compound  symmetry  system  functional  remark  mean atomic volume [Å3/atom]  experiment
SnGeSiTe6  Cc  -  SevenNet-0 (machine-learned potential)  doubtful: it relaxed to a cell whose proportions differ from the given one's by over 8%  37.3  -
PrCuO2  R-3m  -2% uniaxial strain along [1-100]  PBE  -  17.2  unstrained PrCuO2 (R-3m): volume 17.34 Å³/atom (diffraction)
CdS  P3221  -  r2SCAN+rVV10  doubtful  20.1  CdS (F-43m): volume 24.81 Å³/atom (diffraction)
δ-titanium mononitride  -  under uniaxial strain of +1% in the [001] direction  MEAM (force field)  -  9.7  unstrained TiN (Fm-3m): volume 9.51 Å³/atom (diffraction)
Pt3TeSe5  P3m1  +3% biaxial strain in the (0001) plane  PBE+D3(BJ)  -  20.8  -
A15 Mo3Ga  Pm-3n  -  PBE  -  15.3  volume 15.05 Å³/atom (35 K, diffraction)
K2TaNbO6  P4/mmm  under uniaxial strain of +1.2% in the [001] direction  PET-OMat-S (machine-learned potential)  -  13.3  -
ZrTi3O8  Immm  under biaxial strain of +1% in the (001) plane  r2SCAN  -  11.2  -
CuInW2O8  C2/c  -  PBEsol  -  11.5  volume 11.68 Å³/atom (diffraction)
HfCo5NiGe6  Cmm2  P = 15 GPa  PBEsol  -  11.9  -
Sn2GeSi2  R3m  +1% biaxial strain in the (0001) plane  PET-MAD-S 1.6 (machine-learned potential)  -  26.8  -
TaNb2VO10  Pm  +2% uniaxial strain along [010]  r2SCAN  -  13.6  -
hafnium titanate  C2/m  under biaxial strain of -2.4% in the (001) plane  PBEsol  -  12.3  -
CuAu-ordered Ga2SbAs  P-4m2  -  r2SCAN  -  25.8  -
Cd2Zn  P63/mmc  P = 6 GPa  PBEsol  -  17.7  -
copper  I4/mmm  -  SevenNet-0 (machine-learned potential)  doubtful  11.8  Cu (Fm-3m): volume 11.81 Å³/atom (diffraction)
wurtzite CdTe  P63mc  -  Stillinger-Weber (force field)  -  34.0  CdTe (F-43m): volume 34.01 Å³/atom (diffraction)
CdMg4Se5  I-4m2  -  PET-OMat-S (machine-learned potential)  -  27.5  -
SiGe  Pmma  under biaxial strain of +0.5% in the (001) plane  PBE  -  22.1  -
Mg2SnTiO6  P4/mmm  P = 3 GPa  PET-OMat-S (machine-learned potential)  -  12.0  -
Cd2SSe  Pmc21  -  PBEsol  -  26.5  -
YSn3  Fm-3m  -  PET-OMat-S (machine-learned potential)  -  28.0  -
TiSn3S7Se  P3m1  -  r2SCAN+rVV10  -  22.7  -
LaBi2  Cmce  under biaxial strain of -2% in the (010) plane  PET-OMat-S (machine-learned potential)  -  32.5  -
YScCo2Ga10  Pmmm  -  LDA  -  15.6  -
wolframite nickel(II) tungstate  -  under uniaxial strain of -1.2% in the [100] direction  CHGNet 0.3.0 (machine-learned potential)  -  11.2  unstrained NiWO4 (P2/c): volume 10.65 Å³/atom (diffraction)
YPtBi  F-43m  +1.6% uniaxial strain along [001]  PBEsol  -  24.6  -
elemental silver  R-3m  -  PET-OMAD-S (machine-learned potential)  -  16.6  Ag (Fm-3m): volume 17.05 Å³/atom (293 K, diffraction)
zirconium orthosilicate  P321  -  PBEsol  -  20.5  ZrSiO4 (I41/amd): volume 10.99 Å³/atom (diffraction)
Hf3V3Al6C10  P-3m1  -  PBEsol  -  10.9  -
ErFe4Sn12  Im-3  -  PBE  -  23.8  -
SrCaTi2O6  I-42m  -2.4% biaxial strain in the (001) plane  rigid-ion Morse (force field)  -  11.4  -